Calculated properties

compound, symmetry, theory, remark, result, experiment
ZnAlGaO4, "Imma, No. 74", GGA-PBEsol, -, energy of formation -2.27 eV/atom, -
SrAl2O4, "P6_322, No. 182", MACE-MPA-0 (machine-learned potential), -, energy of formation -3.17 eV/atom, "SrAl2O4 (P21): formation enthalpy -2325 kJ/mol, or -3.442 eV/atom (298 K, Barin's thermochemical tables)"
BaCaPBr, "R-3m, No. 166", PET-OMat-S (machine-learned potential), doubtful: it relaxed to a cell whose proportions differ from the given one's by over 8%, elastic constant C44 4.05 GPa; Poisson's ratio (Hill average) 0.264; longitudinal speed of sound in a polycrystal 2.562 km/s; transverse speed of sound in a polycrystal 1.451 km/s; elastic Debye temperature 144.8 K, -
Al5P4Sb, "I-4m2, No. 119", GGA-PBEsol, -, volume 22.0 Å³/atom, -
Ti2SnO6, "P-31m, No. 162", HSE, -, lattice constant a 4.996 Å; lattice constant c 4.440 Å; density 5.370 g/cm³; mean distance to the nearest neighbour 1.958 Å, -
PtAl5, "P-3m1, No. 164", vdW-DF-cx, without LO-TO splitting, top optical phonon 356 cm-1, -
Al2GeSe, "I-42d, No. 122", GGA-PBEsol, without LO-TO splitting, top optical phonon 386 cm-1, -
CdMgS2, "Pmn2_1, No. 31", r²SCAN, -, volume 24.0 Å³/atom, -